Computed values

PBE+D3(BJ) run on HfVS4 in P2/m finished: net spin moment = 0.17 μB per atom
PBE+D3(BJ) run on Hf2TiSnS8 in Cm, 2D form, 2-layer-thick film finished: cleavage energy Ecl = 0.41 J/m^2
PBE+U run on huebnerite MnWO4, (001) surface, 10.0 Å thick layer finished: maximum local spin moment = 4.486 Bohr magnetons
DFT (LDA) run on Te4S5 in P1 finished: Hill shear modulus = 16.51 GPa, VRH-averaged elastic modulus E = 42.01 GPa, VRH Poisson's ratio = 0.272
DFT (LDA) run on rock-salt InN in Fm-3m, (001) surface, 7.0 Å film (remark: doubtful: it includes the strain energy of another functional's geometry) finished: surface energy = 1.07 J/m^2
PBE0 run on RbFeTe2 in C2/c, neutral missing tellurium atom (VTe), cell size N_atoms = 32 finished: calculated largest energy gap near the Fermi level = 2.498 eV, calculated energy separation between the highest filled and lowest empty states = 2.498 eV, net spin magnetic moment per cell = 0.000 Bohr magnetons, maximum local spin moment = 3.559 Bohr magnetons
revTPSS run on InGa4P2As3 in R3m, Pb substituting for In, 1 in 4 (remark: doubtful: it includes the strain energy of another functional's geometry) finished: substitutional energy = 1.43 eV
DFT (LDA) run on WGeSi in I4mm, (110) surface, 11.6 Å film finished: work function Φ = 4.60 eV
DFT-PBEsol run on Na5Cd2As3 in I4/mmm, neutral Na interstitial, 30-atom cell, from the pure elements finished: defect formation energy = 0.39 eV
PET-MAD-S 1.6+D3(BJ) (machine-learned potential) run on CdZnGeS4 in Imma finished: heat of formation = -0.61 eV/atom
PBE+D3(BJ) run on In6Se5S in Cm, sheet, 1 layer (remark: doubtful) finished: hole effective mass mh* harmonically averaged over directions = 4.181 m_0
r2SCAN+rVV10 run on WHfSTe3 in P3m1 finished: electronic DOS in a window of about ±0.4 eV centered on the Fermi energy = 0.358 states/eV per atom
PBE+D3(BJ) run on Hg2OI in C2/c finished: V/N = 25.9 Å³/atom; vs experiment: volume = 25.21 Å³/atom (diffraction)
DFT-PBEsol run on Mg2AsI in R3m, (11-20) surface, 4.4 Å film finished: ionization potential = 5.28 eV
DFT-PBE run on Y3C2Br in P-3m1, (11-20) surface, 7.2 Å thick layer (remark: doubtful: it includes the strain energy of another functional's geometry) finished: surface energy = 1.35 J/m^2
HSE06@PBE run on PbSn2O3 in Pmmn, sheet, 1 layer finished: ionization potential = 5.45 eV
DFT-PBEsol run on IrPtSi2 in P21/m, (010) surface, 5.3 Å film finished: electronic DOS in a window of about ±0.2 eV centered on the Fermi energy = 0.434 states/eV per atom
DFT-PBE run on TiW3Fe8 in P3m1 (remark: doubtful: it includes the strain energy of another functional's geometry) finished: heat of formation = -0.01 eV/atom
SCAN run on HfGeO4 in P21/m finished: electron effective mass = 0.50 m_0
MACE-MPA-0 (machine-learned potential) run on cubic CdS in F-43m, neutral interstitial sulfur (S_i), 32-atom cell, S-rich growth conditions finished: defect formation energy = 1.46 eV
SCAN run on LuAlO3 in R-3c finished: calculated band gap = 6.00 eV
DFT-PBE run on ordered Sb2Se1.5Te1.5 in P-1, neutral tellurium-on-antimony antisite (TeSb) (next to 4 Se and 2 Te), cell size N_atoms = 30 finished: calculated energy separation between the highest filled and lowest empty states = 0.000 eV
DFT (LDA) run on TiP2O7 in Pa-3, Ge substituting for P, 1 in 8 finished: calculated largest energy gap near the Fermi level = 2.703 eV, calculated energy separation between the highest filled and lowest empty states = 0.000 eV
PW91 run on Hf2ZrAl in Pmm2, tantalum dopant on a hafnium site (TaHf) (next to 4 Al, 6 Hf and 2 Zr), site fraction 1/16 (remark: doubtful: it includes the strain energy of another functional's geometry) finished: substitutional energy = 0.38 eV